First-principles data

Crystal & Space group & Case & experiment & Method & Result \\
\hline
In4AlPSb4 & R3m & - & - & hybrid DFT (HSE06) & ΔH$_f$ -0.20 eV atom⁻¹ \\
Al$_4$InN$_4$As & No. 82 & - & - & DFT (PBEsol) & ΔH$_f$ -0.85 eV atom⁻¹ \\
MgZn3STe3 & Amm2 & -2% uniaxial strain along [100] & - & hybrid DFT (HSE06) & calculated minimum direct band gap 1.307 eV; hole effective mass m$_h$* harmonically averaged over directions 0.315 m_e; strain energy per atom 2.164 meV per atom; σ (uniaxial, tension positive) -1.204 GPa \\
FeMn$_5$C$_2$ & No. 31 & - & - & AM05 & calculated energy gap 0.00 eV \\
NbTaS$_4$ & No. 6 & - & - & rev-vdW-DF2 & calculated energy gap 0.00 eV \\
C7H6ClNO2 & P-1 & - & volume 10.99 Å³/atom (293 K, diffraction) & HSE06+D3 & cell volume per atom 10.6 Å^3/atom \\
L12 Ru$_3$Nb & - & uniaxial strain ε = +1.2% along [110] & - & PET-OMat-S (machine-learned potential) & cell volume per atom 14.9 Å^3/atom \\
AlMoNb$_2$ & No. 221 & - & - & DFT (r2SCAN) & ΔH$_f$ -0.17 eV atom⁻¹ \\